## Sr6Bi2SbN (No. 14)
r2SCAN+rVV10 results
Bi-site V_zz: -10.9 ×10²¹ V/m²
η of the EFG at Bi: 0.42
abs(C_Q) for Bi: 111 MHz
Bi NQR frequency ν_NQR (highest line): 18.3 MHz
Sb-site V_zz: 6.49 ×10²¹ V/m²
η of the EFG at Sb: 0.85

## AlB2-type magnesium diboride (No. 191)
r2SCAN results
unscreened Drude plasma energy: 7.10 eV
minimum Drude plasma frequency over polarization directions: 6.74 eV
plasmonic figure of merit −ε′/ε″ at 633 nm: 1.3
solar absorptance at zero transmittance: 27 %
T_vis of a 10 nm film: 61 %
width of the energy range where the principal components of Re ε differ in sign: 0.00 eV
experiment: plasma energy = 6.3 eV (in the basal plane, 295 K, ellipsometry and reflectivity)

## Ca2Ir2Cu (No. 71)
r2SCAN results
DOS(E_F): 0.34 per eV per atom

## Zn7Ga2 (No. 162)
r2SCAN results
width of the energy range where the principal components of Re ε differ in sign: 0.00 eV
interband ε_2 averaged over 800–2500 nm: 59

## CaIr4Ga6 (No. 121)
r2SCAN results
Drude plasma frequency: 2.53 eV
√⟨v_F²⟩: 2.88 ×10⁵ m/s
ρλ: 25.2 ×10⁻¹⁶ Ω m²
min. plasma freq.: 2.30 eV
maximum plasma energy ħω_p: 2.92 eV
resistivity–mean free path product along the best axis: 20.0 ×10⁻¹⁶ Ω m²

## PbGa2I2Br2 (No. 12)
r2SCAN+rVV10 results
electron occupation of the 6s subshell per lead atom: 2.0
occupied Pb 6s band centre relative to the VBM: -7.08 eV
electron occupation of the 6p subshell per lead atom: 1.5
electron occupation of the 4s subshell per gallium atom: 1.9
occupied Ga 4s band centre relative to the VBM: -3.21 eV
electron occupation of the 4p subshell per gallium atom: 1.0

## Ti2PdPtCu2Ga2 (P-4m2)
r2SCAN results
real dielectric function ε_1(633 nm): 4.1
ε″(633 nm): 17

## ordered Hf0.5Zr0.5SiO4 (No. 119)
r2SCAN results
electron occupation of the 5d subshell per hafnium atom: 1.6
occupied Hf 5d band centre relative to the VBM: -3.48 eV
electron occupation of the 4d subshell per zirconium atom: 1.7
occupied Zr 4d band centre relative to the VBM: -3.42 eV
electron occupation of the 3p subshell per silicon atom: 0.8
occupied Si 3p band centre relative to the VBM: -4.16 eV

## magnesium sulfide (No. 136)
r2SCAN results
electron occupation of the 3p subshell per sulfur atom: 5.5
occupied S 3p band centre relative to the VBM: -1.34 eV

## Ba3Sr3AuIn2 (No. 189)
r2SCAN results
DOS(E_F): 0.52 per eV per atom

## CaScMo2O8 (No. 82)
r2SCAN+U results
calculated band gap: 1.47 eV

## Sr2CaAu6 (No. 191)
r2SCAN results
L*: 75
a*: -9
b*: 9
C*: 13

## zeolite SSZ-24 (SiO2) (P6/mcc)
HSE06 results
calculated smallest valence-to-conduction band separation at the same k-point: 7.40 eV
bandgap calculated with spin–orbit coupling (SOC): 7.40 eV
experiment: SiO2 (P42/mnm): optical gap = 8.75 eV (single crystal, 290 K, optical absorption threshold); SiO2 (phase not stated): band gap = 9.0 eV (300 K)

## Tl4Si5O12 (No. 15)
HSE06 results
calculated band gap: 4.14 eV

## Sc4Rh7Sb6 (No. 229), 121Sb Mössbauer spectrum
r2SCAN results
isomeric shift of Sb referred to InSb: 1.80 mm/s
e²qQ for Sb: -2.61 mm/s
Sb-site V_zz: 5.96 ×10²¹ V/m²
η of the EFG at Sb: 0.00

## CaPd3In6 (No. 11)
r2SCAN results
Ca 3d PDOS at E_F (states/eV/Ca atom): 0.31
Pd 4d PDOS at E_F (states/eV/Pd atom): 0.16
In 5s PDOS at E_F (states/eV/In atom): 0.077
In 5p PDOS at E_F (states/eV/In atom): 0.34

## La2AgGa3 (No. 156)
r2SCAN results
interband ε_2 averaged over 800–2500 nm: 36

## La2MgO2Se2 (No. 115)
r2SCAN results
electron occupation of the 4p subshell per selenium atom: 5.1
occupied Se 4p band centre relative to the VBM: -1.44 eV

## layered perovskite Sr2RuO4 (I4/mmm)
HSE06 results
calculated band gap: 0.00 eV

## K2TlRh3F12 (No. 166)
r2SCAN shifted to the HSE06 gap results
RI (long-wavelength limit): 1.73
high-frequency dielectric constant: 3.01
index of refraction at 589 nm: 1.79
birefringence Δn at long wavelengths: 0.061
Δn(589 nm): 0.110
Abbe number: 13

## Ti4AsSe5 (No. 12)
HSE06 results
max abs(m) in Ti atomic spheres: 0.78 μ_B

## BaPd2H4 (No. 88)
r2SCAN results
C_abs/V of a small sphere in water (400–700 nm): 28 μm²/μm³
C_abs/V of a small sphere in water (700–1350 nm): 11 μm²/μm³

## SrAu2ZnGa2 (P-3m1)
r2SCAN results
remark: metallic, and in good metals electrons carry most of the heat
ratio of bulk modulus to shear modulus: 2.96
longitudinal sound velocity: 3.45 km/s
transverse sound velocity: 1.66 km/s
Debye velocity: 1.87 km/s
Debye temperature T_D: 203 K
minimal lattice thermal conductivity (k_min): 0.50 W/m·K

## Nd(HSeO3)(SeO3)·2H2O (No. 19)
r2SCAN+rVV10 results
average electron effective mass: 3.40 m_e